Computed values

N$_{3}$Nb$_{2}$Ta (Pmn2$_{1}$), +0.8% biaxial strain in the (001) plane by DFT-PBE -> calculated band gap 0.0 eV
ordered TaW$_{1.5}$Mo$_{0.5}$N$_{3}$ (Amm2), +4.5% uniaxial strain along [010], other dimensions held by DFT-PBE -> calculated band gap 0.0 eV
C$_{2}$MoTi (R-3m) by SevenNet-l3i5 (machine-learned potential) -> atomic volume 10 Å³ per atom
GaAlN2 (Pmc21) by DFT-PBE -> formation enthalpy -0.9 eV per atom
wurtzite indium monoantimonide (P6$_{3}$mc), -1.6% biaxial strain in the (0001) plane by MACE-MPA-0+D3(BJ) (machine-learned potential) -> strain-induced change in total energy 5.215 meV atom⁻¹, mean biaxial stress (tension positive) -1.529 GPa
ordered InP$_{0.25}$As$_{0.25}$Sb$_{0.5}$ (P3m1), -0.75% biaxial strain in the (0001) plane by MACE-MPA-0+D3(BJ) (machine-learned potential) -> atomic volume 31 Å³ per atom
ordered Ge$_{0.625}$Si$_{0.375}$ (P3m1), -3.6% uniaxial strain along [0001] by DFT-PBE -> atomic volume 22 Å³ per atom
Ca$_{2}$FeMnSi$_{2}$ (P-4m2), +4.5% shear strain between [001] and [100] by DFT-PBEsol -> N(E) within ~0.2 eV of E$_{F}$ 0.652 states/eV per atom, DOS spin polarization near E$_{F}$ -12.72 %, largest single-site spin moment (m$_{max}$) 2.061 μB, strain-induced change in total energy 5.209 meV atom⁻¹, shear stress component 1.938 GPa
3R-copper indium oxide by DFT-PBE -> density ρ 6.137 g/cm³, average nearest-neighbor distance 1.938 angstrom, unit-cell edge length a 3.360 angstrom, cell length c 17.47 angstrom, average of the 6 shortest interatomic distances from the In site 2.213 angstrom; vs experiment: a = 3.29, c = 17.39 Å (3-layer polytype, powder)
ordered In$_{0.5}$Sc$_{0.5}$N (P3m1) by DFT-PBEsol (remark: doubtful) -> hole eff. mass (directional harmonic avg.) 0.573 m_e
Cu$_{2}$Ge$_{2}$Sr (I4/mmm) by DFT-PBE -> formation enthalpy -0.4 eV per atom
magnesium tin nitride (MgSnN$_{2}$) (R3m), +1% uniaxial strain along [0001] by DFT-PBE (remark: without LO-TO splitting) -> highest phonon wavenumber at q = 0 (without LO–TO splitting) 642 cm⁻¹
ordered Sn$_{0.5}$Ge$_{0.5}$O$_{2}$ (Pnc2) by DFT-PBE -> atomic volume 11 Å³ per atom
S$_{5}$TeZn$_{6}$ (P3m1) by MACE-MPA-0 (machine-learned potential) -> polycrystalline shear modulus in the Voigt-Reuss-Hill approximation 26.04 GPa, VRH Young's modulus 68.38 GPa, C$_{11}$ 96.22 GPa, C$_{12}$ 46.48 GPa, C$_{13}$ 35.90 GPa, C$_{33}$ 120.9 GPa
wurtzite gallium mononitride, +1.5% biaxial strain in the (11-20) plane by HSE06@PBE -> calculated min. direct gap 2.907 eV; vs experiment: unstrained GaN (P63mc): band gap 3.45 eV (298 K, direct)
Pb$_{6}$S$_{2}$Se$_{3}$Te (Cm) by HSE06@PBE -> calculated min. direct gap 1.071 eV
FeMnNi$_{2}$P$_{2}$ (Pmn2$_{1}$), +2% biaxial strain in the (001) plane, other dimensions held by PET-OMat-S (machine-learned potential) -> strain-induced change in total energy 9.573 meV atom⁻¹, mean biaxial stress (tension positive) 6.363 GPa
CdO$_{2}$Sn (P4mm) by DFT (LDA) -> atomic volume 16 Å³ per atom
Hf2ZrTiO8 (P-42m), -3% biaxial strain in the (001) plane by DFT-PBE -> atomic volume 11 Å³ per atom
N$_{2}$TiW (P-3m1), at 15 GPa by LAK (remark: doubtful) -> mean Fermi velocity ⟨v$_{F}$⟩ 4.144 10⁵ m/s
tungsten(IV) sulfide (WS$_{2}$) (P6$_{3}$/mmc), on the lattice of WSe2 by r2SCANh -> calculated band gap 1.1 eV; vs experiment: WS2 (P63/mmc): band gap 1.3 eV (single crystal, p-type)
GdBrCl2 (Pm), on the lattice of LaBrCl2 by DFT-PBEsol -> hole eff. mass (directional harmonic avg.) 1.964 m_e, largest single-site spin moment (m$_{max}$) 6.789 μB
ordered Zr$_{0.5}$Ti$_{0.5}$O$_{2}$ (P-4m2), at 4 GPa by DFT-PBEsol (remark: doubtful) -> hole eff. mass (directional harmonic avg.) 1.171 m_e
MgMnSe$_{2}$ (R3m) by DFT-PBEsol (remark: not the ground state) -> hole eff. mass (directional harmonic avg.) 0.295 m_e, largest single-site spin moment (m$_{max}$) 4.328 μB